DFT results

## zinc-blende ZnSe (F-43m)
HSE06 results
calculated E_gap: 2.30 eV
experimental value: band gap = 2.67 eV (zincblende)

## ottemannite Sn₂S₃ (#62)
SCAN results
calculated E_gap: 0.96 eV
experimental value: band gap = 1.1 eV (single crystal, XPS and inverse photoemission)

## marcasite-type RuSb₂, on the r2SCAN structure
B3LYP results
calculated E_gap: 0.93 eV
experimental value: band gap = 0.29 eV (marcasite, single crystal, electrical resistivity)

## strontianite (SrCO3) (Pnma)
PBEsol results
calculated E_gap: 4.40 eV

## scheelite-type PbWO₄, on the r2SCAN structure
HISS results
calculated E_gap: 4.95 eV
experimental value: optical gap = 4.3 eV (exciton peak from polarized reflectivity)

## brannerite-type MgV₂O₆ (#12)
optB88-vdW results
calculated E_gap: 2.56 eV

## defect chalcopyrite CdGa2S4 (I-4), on the r2SCAN structure
HSE06 results
calculated E_gap: 3.30 eV
experimental value: band gap = 3.44 eV (defect chalcopyrite, 298 K)

## CdSc₂S₄ thiospinel, on the r2SCAN structure
r2SCANh results
calculated E_gap: 1.98 eV
experimental value: band gap = 2.3 eV (spinel)

## Bi6Cu3S10I (Pnma)
B3LYP results
remark: it relaxed far from the starting structure
calculated E_gap: 1.59 eV

## perite PbBiO₂Cl
r2SCANh results
calculated E_gap: 3.20 eV
experimental value: optical gap = 2.45 eV (at an unstated temperature, by diffuse reflectance, on a powder)

## HgIn2Te4 (I-42m), on the r2SCAN+rVV10 structure
G0W0 from PBE results
calculated E_gap: 1.12 eV
experimental value: band gap = 0.9 eV (defect stannite, single crystal, 300 K, direct, E perpendicular to c, electroreflectance)

## wurtzite ZnS (P63mc), on the r2SCAN structure
QSGW results
calculated E_gap: 4.38 eV
experimental value: band gap = 3.91 eV (2H, 2 K, gap at Gamma)